DFT-r2SCAN run on ZrO₂ (#205) finished: formation energy per atom = -3.59 eV per atom; vs measured: ZrO2 (P21/c): formation enthalpy = -1101 kJ/mol (at 298.15 K)
r2SCAN+U run on MnLiF₄ (#14) finished: current spin polarization along the optimal direction = 0.00 %, maximum altermagnetic spin splitting = 0.00 eV, avg. altermagnetic splitting ΔE_avg = 0.000 eV, energy of the lowest non-altermagnetic order relative to the lowest altermagnetic order = -2.1 meV per magnetic atom
spin-polarised G0W0@HSE06 (with r2SCAN+U's spin-orbit coupling added) run on Ni₂HgO₃ (#166), start: HSE06 finished: HSE06+G0W0 band gap with spin-orbit coupling = 1.89 eV, CBM spin splitting (G0W0+SOC, HSE06 starting point) = 0.00 eV, energy of the lowest unoccupied d state above the CBM (G0W0 on HSE06, with SOC) = 3.39 eV
r2SCAN+DMFT at 600 K, paramagnetic run on Na2FeN2 (Ibam), double counting: following, bands: r2scan, kelvin: 600 finished: DMFT-calculated electronic gap of the paramagnet = 0.0 eV, largest dynamically screened local magnetic moment along a single axis in the paramagnetic phase (DMFT) = 0.93 μ_B, maximum instantaneous local moment along a single axis (DMFT) = 1.98 μ_B